Simulation summary

RhIr3O8 (space group Cmmm)
functional: MS2
remark: doubtful: it includes the strain energy of another functional's geometry
formation energy per atom: -0.78 eV atom⁻¹

BiScAl2O6 (space group P2_1/c), with the lattice vectors of LuScAl2O6
functional: r2SCAN+D3(BJ)
computed band gap E_g: 2.41 eV

Sc5AlIn2N8 (space group P2), -2.25% equibiaxial strain in (001), other strain components zero
functional: mBJ
remark: doubtful
electron effective mass: 0.57 m_e

Hf2ZrTiO8 (space group P2/m), uniaxially strained by +0.5% along [001]
functional: GGA-PBEsol
hole effective mass (harmonic mean over directions): 2.005 m_e
strain energy E_s: 0.106 meV atom⁻¹
uniaxial stress (tension positive): 0.675 GPa

Nb3Mo3Co7 (space group R3m), uniaxially strained by +1% along [0001]
functional: GGA-PBE
computed band gap E_g: 0.00 eV

YLuAl2O6 (space group I-42m)
functional: GGA-PBE
remark: without LO-TO splitting
highest phonon wavenumber at q = 0 (without LO–TO splitting): 780 cm⁻¹

ZnCdAl4Se8 (space group C2)
functional: PET-OMat-S+D3(BJ) (machine-learned potential)
mean atomic volume: 24.4 A^3/atom

Cu2ScAlO4 (space group C2/m), with the lattice vectors of Cu2InAlO4
functional: GGA-PBE
mean NN distance: 1.925 Å
⟨d⟩ from the Sc site to its 6 NNs: 2.144 Å

Y2CO (space group R-3m)
functional: DFT-LDA
computed band gap E_g: 0.00 eV

SbSBr (space group Pnma), (100) in-plane biaxial strain of +2.4%
functional: PET-MAD-S 1.6+D3(BJ) (machine-learned potential)
strain energy E_s: 3.936 meV atom⁻¹
half-trace of the in-plane stress tensor (compression negative): 0.954 GPa

cubic CsPbCl3 (space group Pm-3m)
functional: GGA-PBE
mean atomic volume: 37.6 A^3/atom
lab value: volume 35.22 Å³/atom (diffraction)

rock-salt SnSb (space group Fm-3m), -1% uniaxial strain along [001]
functional: MACE-MPA-0 (machine-learned potential)
mean atomic volume: 29.1 A^3/atom
lab value: unstrained SnSb (Fm-3m): volume 28.79 Å³/atom (diffraction)

Cu2ZnHfSe4 (space group I-4)
functional: MACE-MPA-0 (machine-learned potential)
frequency of the lowest Γ-point optical mode (negative values denote imaginary frequencies): 44.43 cm⁻¹

WMoO6 (space group Cmm2), +3% uniaxial strain along [001]
functional: GGA-PBE
remark: doubtful
electron effective mass: 0.37 m_e

Ag3CuIn8 (space group C222)
functional: PET-OMat-S (machine-learned potential)
remark: doubtful: it relaxed to a cell whose proportions differ from the given one's by over 8%
mean atomic volume: 22.6 A^3/atom

CsNaCl2 (space group R-3m), (0001) in-plane biaxial strain of +1.5%
functional: GGA-PBE
strain along the (0001) plane normal: -1.177 %

MgAgZn2 (space group Fm-3m), at 4 GPa
functional: PW91
DOS near E_F (about ±0.2 eV): 0.229 states/eV per atom
average electron speed at the Fermi level: 12.81 10⁵ m/s

WMoS3Se (space group P3m1)
functional: PBE+D3(BJ)
formation energy per atom: -0.90 eV atom⁻¹

LiBiSeTe (space group Pmn2_1)
functional: GW (G0W0@PBE)
computed smallest valence-to-conduction band gap at the same k-point: 1.395 eV

CuF2 (space group Pbca), uniaxially strained by +0.5% along [100]
functional: LDA+U
mean atomic volume: 10.0 A^3/atom
lab value: unstrained CuF2 (P21/c): volume 11.57 Å³/atom (diffraction)

GeBi2Sb2Te7 (space group P-3m1), +1% equibiaxial strain in (0001), other strain components zero
functional: rev-vdW-DF2
mean NN distance: 3.069 Å
shortest Te–X distance (X in the first shell): 3.029 Å
maximum distance from Te to its first-shell neighbors: 3.282 Å

layered hexagonal ScN, ε = -3% along [0001], all other strain components zero
functional: WC
remark: doubtful: it includes the strain energy of another functional's geometry
strain energy E_s: 16.48 meV atom⁻¹

PdFe (space group R-3m)
functional: DFT-LDA
computed band gap E_g: 0.00 eV

HfZrO4 (space group P-4m2)
functional: GW (G0W0@PBE)
computed band gap E_g: 5.90 eV

La4Y2O9 (space group C2/m), (001) in-plane biaxial strain of -0.8%
functional: GGA-PBE
maximum distance from La to its first-shell neighbors: 2.660 Å
strain along the (001) plane normal: 1.154 %

Sr2ZrTiO6 (space group Pmm2)
functional: r²SCAN
remark: doubtful: it includes the strain energy of another functional's geometry
formation energy per atom: -3.52 eV atom⁻¹

TiCoPtAl (space group Pmmm)
functional: MACE-MPA-0 (machine-learned potential)
mean atomic volume: 13.9 A^3/atom

HgSnBr6, sheet
functional: GGA-PBE
mean NN distance: 2.686 Å
distance between the outermost atomic planes: 3.131 Å
lattice parameter a: 7.043 Å
⟨d⟩ from the Hg site to its 6 NNs: 2.862 Å

SiO2 (space group Imma)
functional: CHGNet 0.3.0 (machine-learned potential)
frequency of the lowest Γ-point optical mode (negative values denote imaginary frequencies): 54.68 cm⁻¹

SnZnO2 (space group P4mm)
functional: vdW-DF2
mean atomic volume: 18.3 A^3/atom

YSc3GaN5 (space group R3m)
functional: GGA-PBEsol
density ρ: 5.279 g/cc
mean NN distance: 2.238 Å
lattice parameter a: 3.201 Å
cell length c: 38.67 Å
⟨d⟩ from the Ga site to its 6 NNs: 2.188 Å

cubic KPbCl3
functional: r²SCAN
elastic stiffness c44: 3.56 GPa
VRH Poisson's ratio: 0.338
speed of sound (longitudinal, polycrystalline): 3.351 km s⁻¹
v_t (polycrystal): 1.658 km s⁻¹
Θ_D (elastic): 167.8 K